Within r2SCAN+D3(BJ), C12H4N4S3 (space group Pna21) (under 3 GPa) is found to have a longest S bond length in the first coordination shell of 1.721 Å and a volumetric strain of -13.00 %.
B4AlP3As2 (space group Imm2) was studied in r²SCAN, where its speed of sound (longitudinal, polycrystalline) equals 8.844 km s⁻¹, its polycrystalline transverse sound velocity equals 5.575 km s⁻¹ and its Debye temperature from elastic wave velocities equals 756.4 K.
Within HSE06, Rb2MgF2I2 (space group I4/mmm) is found to have a theoretical Eg^dir of 4.600 eV.
ordered Rb0.4Na0.6Br (space group C2/m) (-1% strain applied along the [001] axis) was studied in PET-OMat-S+D3(BJ) (machine-learned potential), where its volume equals 31.9 A^3/atom.
KPH (space group P1) (+1.5% strain applied along the [100] axis) was studied in PET-OMat-S (machine-learned potential) (remark: doubtful: this method may have relaxed the cell to another structure than the given one), where its strain energy equals 0.364 meV per atom and its tension-positive uniaxial stress equals 0.258 GPa.
Within PET-OMat-S (machine-learned potential), Sc2IrNi2Pt (space group C2/c) is found to have a Hill-averaged shear modulus GH of 74.43 GPa, a Hill-averaged Young's modulus of 194.6 GPa, a maximum zone-centre phonon frequency ω_max of the modelled cell of 316.9 cm⁻¹, an E − E(C2/m ordering) of 8.111 meV per atom, a Poisson's ratio from the Hill-averaged bulk and shear moduli of 0.308 and a speed of sound (longitudinal, polycrystalline) of 5.011 km s⁻¹.
Au12In3Sn (space group P4/mmm) was studied in vdW-DF2, where its electronic DOS in a window of about ±0.4 eV centered on the Fermi energy equals 0.348 states/eV per atom.
Within r²SCAN, IrCo4Ni3 (space group C2/m) is found to have a net magnetic moment μ of 1.25 μB/atom.
NbSnSSe3 (space group Cm) was studied in optPBE-vdW, where its electronic DOS in a window of about ±0.2 eV centered on the Fermi energy equals 0.413 states/eV per atom.
Within r2SCAN+rVV10, TaSnTeS2Se (space group Cm) is found to have a volume of 26.3 A^3/atom.
Within PBEsol, Co4Au (space group I4/m) (ferromagnetic) is found to have a net magnetic moment μ of 1.32 μB/atom.
Within HSE06, RePt3 (space group P63/mmc) is found to have a lowest zone-center optical phonon frequency (negative if imaginary) of 70.79 cm⁻¹.
IrGa4Al (space group I4/mcm) (biaxially strained by -3.6% in the (001) plane, cell otherwise fixed) was studied in PET-MAD-S 1.6 (machine-learned potential), where its strain energy equals 32.93 meV per atom and its average in-plane stress (σxx + σyy)/2 (tensile > 0) equals -9.708 GPa.
Within PBEsol, K2FeSe2O6 (space group R-3m) (remark: without LO-TO splitting) is found to have an ω_max(Γ) of 757 cm⁻¹.
Within rev-vdW-DF2, C5P4 (space group R3c) (remark: doubtful) is found to have an electron band mass of 1.80 m0.
Within HISS, NdAlSi2 (space group P-3m1) ((0001)-plane biaxial strain: +0.8%) is found to have a volume of 20.6 A^3/atom.
Within HISS, Mg14Si5O24 (space group Pbam) ((001)-plane biaxial strain: -1%) is found to have a theoretical band gap of 8.09 eV.
Within r²SCAN, Hf4NbN4 (space group I4/m) is found to have a density ρ of 12.67 g/cm^3, an average nearest-neighbour interatomic distance of 2.213 Å, a lattice parameter a of 7.049 Å, a c-axis lattice parameter of 4.552 Å and a Hf-site bond length averaged over the 5 nearest neighbours of 2.241 Å.
B1 AlN (-3% strain applied along the [110] axis) was studied in LDA, where its electron band mass equals 0.37 m0.
B4NP2As (space group Pmm2) was studied in r2SCAN+D3(BJ), where its longest P bond length in the first coordination shell equals 2.012 Å.
hexagonal-diamond Ge (space group P63/mmc) (+1.5% biaxial strain in the (11-20) plane) was studied in LDA, where its volume equals 22.8 A^3/atom. Measurements on unstrained Ge (Fd-3m) find a volume of 22.63 Å³/atom (298 K, diffraction).
Cr (space group Im-3m) ((001)-plane biaxial strain: +1%) was studied in PET-MAD-S 1.6 (machine-learned potential), where its strain energy equals 3.011 meV per atom and its average in-plane stress (σxx + σyy)/2 (tensile > 0) equals 4.084 GPa.
Within r²SCAN, alpha-NiS (space group P63/mmc) (-2.25% biaxial strain in the (0001) plane, other dimensions held) is found to have a theoretical band gap of 0.00 eV. In the lab, unstrained NiS (hexagonal NiAs-type, low-temperature phase, P63/mmc) shows a band gap of 0.15 eV (single crystal, optical reflectivity).
Within PET-OMAD-S (machine-learned potential), Ga3Al3P4Sb2 (space group P3m1) is found to have a Hill-averaged shear modulus GH of 33.06 GPa, a Hill-averaged Young's modulus of 85.09 GPa, an elastic stiffness coefficient c11 of 111.0 GPa, an elastic stiffness coefficient c12 of 45.85 GPa, an elastic stiffness coefficient c13 of 37.41 GPa and an elastic stiffness coefficient c33 of 136.6 GPa.
Ba2IrAl (space group R3m) was studied in HSE06, where its E_f equals -0.42 eV per atom.
TiPd3Au2 (space group Cmmm) was studied in HSE06, where its theoretical band gap equals 0.00 eV.
TaMoCo4Al2 (space group P4/mmm) ((001)-plane biaxial strain: -1.5%) was studied in MGGAC, where its net magnetic moment μ equals 0.62 μB/atom.
Within r²SCAN, TiV5Cr2 (space group I4/mmm) is found to have a bulk modulus B0 of 196 GPa.
Within PBEsol, Ba2OsN2 (space group I4/mmm) is found to have a Hill-averaged shear modulus GH of 26.33 GPa, a Hill-averaged Young's modulus of 69.64 GPa, an elastic stiffness coefficient c11 of 97.71 GPa, an elastic stiffness coefficient c12 of 49.26 GPa, an elastic stiffness coefficient c13 of 41.65 GPa and an elastic stiffness coefficient c33 of 130.9 GPa.
Ga3B5N6Sb2 (space group Pm) (using the Al3B5N6Sb2 cell parameters) was studied in rev-vdW-DF2 (remark: doubtful: a control may not isolate what it is meant to, or may not be quite as described), where its electronic DOS in a window of about ±0.4 eV centered on the Fermi energy equals 0.144 states/eV per atom.
Within HSE06, SrAgAl3Ga3 (space group P4mm) (-0.5% biaxial strain in the (100) plane) is found to have a theoretical band gap of 0.00 eV.
Sc2PtAl4Sn2 (space group I4/mmm) was studied in SevenNet-0 (machine-learned potential), where its bulk modulus B0 equals 78 GPa.